Calculations on Sn₂GeTe₃ (space group P3̄m1, No. 164) with DFT (PBE) yield a volume per atom of 31.0 A^3/atom.

With PBE+D3(BJ), we obtain for 3R-MoS2 (space group R3m) (at 2 GPa) a ΔV/V of -3.439 %.

With DFT (PBEsol), we obtain for MgScAgTl (space group F-43m) (remark: without LO-TO splitting) a top zone-centre optical mode of 244 cm⁻¹.

With PET-OMat-S (machine-learned potential), we obtain for NbReCo₂P₂ (space group Pmn2₁, No. 31) (remark: without LO-TO splitting) a top zone-centre optical mode of 433 cm⁻¹.

Calculations on MgCdPbGeO₆ (space group R3, No. 146) with mBJ yield a hole effective mass m_h* harmonically averaged over directions of 2.007 m_e.

Calculations on Mg₃Se₂Te (space group P3̄m1, No. 164) with DFT (PBE) yield an enthalpy of formation of -1.07 eV per atom.

Calculations on Hf₅Nb₃C₈ (space group P4/mmm, No. 123) (+1.5% (100) biaxial strain) with DFT (PBEsol) yield a cell length c of 18.45 Å, a ρ of 10.96 g/cm3, a ⟨d_NN⟩ of 2.263 Å, a shortest Nb–neighbor distance in the first coordination shell of 2.236 Å, a first-shell Nb bond distance (max.) of 2.281 Å and an ε_⊥ (normal to the (100) plane) of -0.785 %.

Calculations on Sn₂PtS₃Se₃ (space group Cm, No. 8) (under biaxial strain of +2.4% in the (001) plane, other dimensions fixed) with HSE06@PBE yield a calculated energy gap of 1.56 eV.

With DFT-LDA, we obtain for RhCuAl₄ (space group P4/mmm, No. 123) (P = 3 GPa) a density of electronic states g(E) within roughly 0.2 eV on either side of the Fermi level of 0.459 states/eV per atom.

Calculations on Co₃Pd (space group R3̄m, No. 166) (under biaxial strain of -3% in the (0001) plane, other dimensions fixed) with DFT (PBEsol) yield a net magnetic moment μ of 1.31 μB per atom.

With SevenNet-0 (machine-learned potential), we obtain for 2H-gallium(III) antimonide (uniaxial strain ε = -0.5% along [112̄0]) an E_strain of 0.107 meV/atom and a uniaxial stress (tension positive) of -0.226 GPa.

With r2SCAN meta-GGA, we obtain for PtNiSi (space group I4̄m2, No. 119) a density of electronic states g(E) within roughly 0.2 eV on either side of the Fermi level of 0.489 states/eV per atom and an average band velocity magnitude at E_F of 5.823 10⁵ m/s.

With DFT (PBEsol), we obtain for Li2TaNbO6 (space group R3) (+2.4% biaxial strain in the (0001) plane) an effective mass of electrons of 1.19 m_e.

With DFT (PBEsol), we obtain for HfN (space group P63/mmc) a ρ of 13.51 g/cm3, a ⟨d_NN⟩ of 2.283 Å, a lattice parameter along the a axis of 3.120 Å, a cell length c of 5.613 Å and a ⟨d⟩ from the Hf site to its 6 NNs of 2.283 Å. As measured, HfN (Fm-3m) has a density of 14 g/cm³.

Calculations on BiMn₂ScO₆ (space group R3, No. 146) (-0.8% (0001) biaxial strain) with DFT (PBE) yield a maximum local spin moment of 3.986 μ_B, an E_strain of 1.435 meV/atom and a mean in-plane stress σ_∥ (positive = tensile) of -2.295 GPa.

With DFT (PBEsol), we obtain for Al₂AsSb (space group P3m1, No. 156) (same cell size and shape as Ga₂AsSb) a minimum optical phonon frequency ω_min at the Γ point (imaginary modes negative) of 49.74 cm⁻¹.

With PET-OMat-S+D3(BJ) (machine-learned potential), we obtain for NaNdS₂ (space group R3̄m, No. 166) (+1% (0001) biaxial strain) (remark: without LO-TO splitting) a top zone-centre optical mode of 259 cm⁻¹.

Calculations on Sc₂LaAlO₆ (space group R3, No. 146) with MACE-MPA-0 (machine-learned potential) (remark: without LO-TO splitting) yield a top zone-centre optical mode of 653 cm⁻¹.

With DFT (PBE), we obtain for Co₃Al (space group P6̄m2, No. 187) a density of electronic states g(E) within roughly 0.2 eV on either side of the Fermi level of 0.748 states/eV per atom, an average band velocity magnitude at E_F of 3.101 10⁵ m/s, a spin polarization around the Fermi energy of -29.98 % and a maximum local spin moment of 1.661 μ_B.

Calculations on BaGa₂H₂ (space group P3̄m1, No. 164) with DFT (PBEsol) yield a density of electronic states g(E) within roughly 0.2 eV on either side of the Fermi level of 0.052 states/eV per atom.

Calculations on AuCu₄In₃ (space group P6̄m2, No. 187) with r2SCAN meta-GGA yield a volume per atom of 17.6 A^3/atom.

With PET-MAD-S 1.6 (machine-learned potential), we obtain for Hf₄CN₃ (space group R3̄m, No. 166) a total energy with respect to the C2/m structure (form 1) of 7.03 meV/atom.

With rVV10, we obtain for WMoSb₂Cl₂ (space group P6̄m2, No. 187) a ρ of 7.468 g/cm3, a ⟨d_NN⟩ of 2.716 Å, a lattice parameter along the a axis of 3.224 Å, a cell length c of 14.68 Å and a ⟨d⟩ from the Sb site to its 3 NNs of 2.859 Å.

Calculations on TiO₂ (titanium(IV) oxide) (space group P3₂21, No. 154) with PET-OMAD-S (machine-learned potential) yield a volume per atom of 19.6 A^3/atom. In the lab, TiO2 (P42/mnm) shows a volume of 10.40 Å³/atom (diffraction).